rVV10 predicts that 2H-NbSe₂ (biaxial ε∥ = +4.5%, (0001) plane) (remark: without LO-TO splitting) has a highest optical phonon frequency at Γ of 243 cm-1.
r²SCAN predicts that MgCd₂Zn₃Se₆ (space group Pmm2, no. 25) (remark: without LO-TO splitting) has a highest optical phonon frequency at Γ of 328 cm-1.
GGA-PBEsol gives ordered Hf₀.₅Zr₀.₅Si (space group Amm2, no. 38) (remark: without LO-TO splitting) a highest optical phonon frequency at Γ of 412 cm-1.
HSE gives LaTaC₂ (space group R3̄m, no. 166) (remark: without LO-TO splitting) a highest optical phonon frequency at Γ of 644 cm-1.
PET-OMAD-S (machine-learned potential) gives Al₂GaB₂P₅ (space group Cm, no. 8) (uniaxial strain ∥ [010]: +4.5%, transverse dimensions constant) (remark: without LO-TO splitting) a highest optical phonon frequency at Γ of 674 cm-1.
HSE gives CsOsF₆ (space group R3̄m, no. 166) (remark: without LO-TO splitting) a highest optical phonon frequency at Γ of 693 cm-1.
N12 gives MgHg₄STe₄ (space group I4̄m2, no. 119) (biaxial ε∥ = -0.75%, (001) plane) (remark: without LO-TO splitting) a highest optical phonon frequency at Γ of 259 cm-1.
GGA-PBEsol predicts that BaCdF4 (space group Cmc21) (remark: without LO-TO splitting) has a highest optical phonon frequency at Γ of 425 cm-1.
r²SCAN gives BaCdS₂O₈ (space group R3̄, no. 148) (using the BaMgS₂O₈ cell parameters) (remark: without LO-TO splitting) a highest optical phonon frequency at Γ of 1177 cm-1.
HSE predicts that α-ThSi2-type LaGe2 (space group I41/amd) (remark: without LO-TO splitting) has a highest optical phonon frequency at Γ of 218 cm-1.
GGA-PBEsol gives Al₂PAsO₈ (space group Cmmm, no. 65) (remark: without LO-TO splitting) a highest optical phonon frequency at Γ of 864 cm-1.
PET-OMat-S (machine-learned potential) gives La₂InGaO₆ (space group R3̄, no. 148) (remark: without LO-TO splitting) a highest optical phonon frequency at Γ of 623 cm-1.
r²SCAN predicts that Mo₃Rh₂Co (space group P6̄m2, no. 187) (under 8 GPa pressure) (remark: without LO-TO splitting) has a highest optical phonon frequency at Γ of 244 cm-1.
r²SCAN gives InAlO3 (space group R3m) (at 12 GPa) (remark: without LO-TO splitting) a highest optical phonon frequency at Γ of 721 cm-1.
GGA-PBEsol gives CsRb2KF4 (space group Imm2) (remark: without LO-TO splitting) a highest optical phonon frequency at Γ of 297 cm-1.
r²SCAN predicts that SrLaAuSTe₂ (space group Cmcm, no. 63) (+1.6% biaxial strain in (001), no Poisson relaxation) (remark: without LO-TO splitting) has a highest optical phonon frequency at Γ of 235 cm-1.
HSE gives CsRbZn₂Bi₂ (space group P4mm, no. 99) (remark: without LO-TO splitting) a highest optical phonon frequency at Γ of 154 cm-1.
LDA+SOC gives WZnAl2 (space group I-4m2) (remark: without LO-TO splitting) a highest optical phonon frequency at Γ of 367 cm-1.
GGA-PBEsol gives high-pressure clinoenstatite (MgSiO3) (space group C2/c) (-2.25% biaxial strain in the (001) plane) (remark: without LO-TO splitting) a highest optical phonon frequency at Γ of 1067 cm-1. Experimentally, unstrained MgSiO3 (R-3) has a highest zone-centre phonon of 802 cm⁻¹ (powder, 293 K, Raman spectroscopy).
SevenNet-0 (machine-learned potential) gives HfPdAgAl (space group F4̄3m, no. 216) (under 10 GPa pressure) (remark: without LO-TO splitting) a highest optical phonon frequency at Γ of 259 cm-1.
HSE gives TaCoGe (space group P6₃mc, no. 186) (remark: without LO-TO splitting) a highest optical phonon frequency at Γ of 290 cm-1.
SG4 predicts that CrCo₂ (space group P6₃/mmc, no. 194) (remark: without LO-TO splitting) has a highest optical phonon frequency at Γ of 344 cm-1.
HSE06+D3(BJ) predicts that N₂SeS₂O₂ (space group C2/c, no. 15) (under 1 GPa pressure) (remark: without LO-TO splitting) has a highest optical phonon frequency at Γ of 1273 cm-1.
r²SCAN predicts that wurtzite AlAs (space group P63mc) (+2.4% uniaxial strain along [0001]) (remark: without LO-TO splitting) has a highest optical phonon frequency at Γ of 354 cm-1. In the lab, unstrained AlAs (zinc blende, F-43m) shows a highest zone-centre phonon of 363 cm⁻¹ (Raman).